| Compound | Symmetry | Case | Functional | Result | experiment |
|---|---|---|---|---|---|
| ZnTe | F-43m | - | Boltzmann equation in r2SCAN+rVV10 | relative coherence contribution to the lattice thermal conductivity at room temperature (BTE, r2SCAN) 0.72 %; κL anisotropy (max/min) at room temperature from the r²SCAN phonon BTE 1.00; minimum over directions of the lattice thermal conductivity κl at room temperature from r2SCAN Boltzmann transport 20.38 W/(m·K); ⟨Γ/ω⟩ (phonon BTE, r2SCAN, 300 K) 1.07 %; mean κ_lat at room temperature obtained by solving the phonon Boltzmann equation with r2SCAN force constants 20.38 W/(m·K) | thermal conductivity 0.18 W/(cm K), or 18 W/(m K) (300 K, lattice part) |
| C8N2F4 | P212121 | - | r2SCAN+rVV10 | volume 12.5 Å³/atom | volume 13.27 Å³/atom (100 K, diffraction) |
| Mg2SnGeP4 | I-4 | - | r2SCAN with independent particles and HSE06's gap, at long wavelengths | independent-particle birefringence Δn in the long-wavelength limit 0.044; zero-frequency IPA refractive index n(0) 2.85 | - |
| Sr7Au5 | C2/m | - | r2SCAN+rVV10, for the best-conducting or the mean polarisation | energy of the lowest-lying plasmon mode for the most conducting or the mean polarization 3.48 eV | - |
| D019 Ti3In | P63/mmc | wavelength: 532, thickness: 10 | PBEsol, from the optical spectrum | Drude plasma frequency 2.20 eV | - |
| LiI | P63/mmc | - | r2SCAN meta-GGA | r2SCAN-calculated ε_inf 3.91 | LiI (phase not stated): electronic permittivity 3.8 (square of refractive index) |
| WC-type HfS (0001) surface | P-6m2 | - | r2SCAN meta-GGA | γ_surf 1.77 J/m² | - |
| Sr14Nb6O29 | P1 | - | HSE06 hybrid DFT | net spin moment 0.00 μB/atom | - |